Re2O5(SO4)2 (Pba2): calculated and measured properties

### Volume
| source | value | notes |
|---|---|---|
| r2SCAN+rVV10 | 13.86 Å³/atom | calculated |
| lab | 14.13 Å³/atom | 153 K, diffraction |